Calculated properties

With G0W0 with spin-orbit coupling, we obtain for Bi2MoO6 (Cmce) a theoretical energy gap of 1.07 eV. Experimentally, Bi2MoO6 (Pca21) has a band gap of 2.7 eV (direct, approximate).
With HSE06 hybrid DFT, we obtain for Rb2Cu2ThS4 (C2/m) a theoretical energy gap of 1.98 eV.
With G0W0 with spin-orbit coupling, we obtain for Ca2Sb2S5 (P21/c) a theoretical energy gap of 2.49 eV.
With r2SCAN meta-GGA, we obtain for Ti5VCo4 (P4/mmm) a theoretical energy gap of 0.00 eV.
With HSE06 hybrid DFT, we obtain for Ag2HgSnSe2S2 (C2) a theoretical energy gap of 0.75 eV.
With HSE06 hybrid DFT, we obtain for GdTaO4 (P2/c) a theoretical energy gap of 5.67 eV.
With HSE06 hybrid DFT, we obtain for Cd(OH)Cl (P63mc) a theoretical energy gap of 4.06 eV.
Calculations on CaMg8Cd7O16 (P-1) with r²SCANh yield a theoretical energy gap of 3.10 eV.
Calculations on Ba3SnO5 (I4/mcm) with r2SCAN meta-GGA yield a theoretical energy gap of 1.95 eV.
Calculations on CsGaSe3 (P21/c) with HSE06 hybrid DFT yield a theoretical energy gap of 2.73 eV. When it is measured, the band gap is 2.17 eV (monoclinic, one-dimensional chains with diselenide units, powder, UV/vis diffuse reflectance).
Calculations on Sn7GeO16 (Immm) with HSE06 hybrid DFT yield a theoretical energy gap of 2.81 eV.
With r²SCAN+rVV10, we obtain for GdB (Cmcm) a theoretical energy gap of 0.00 eV.
Calculations on BaWO4-II with DD-r²SCANH with spin-orbit coupling yield a theoretical energy gap of 6.15 eV.
Calculations on VPd (P4/mmm) with DFT (PBEsol) yield a theoretical energy gap of 0.00 eV.
With GW (G₀W₀@r²SCAN), we obtain for CdZn4S5 (I-4) (start: r²SCAN) a theoretical energy gap of 3.33 eV. As measured, CdZn4S5 (alloy, F-43m) has a band gap of 3.25 eV (film, 190 nm, optical absorption).
With HSE06 hybrid DFT, we obtain for Cu3TaSe2S2 (Cmm2) a theoretical energy gap of 2.66 eV.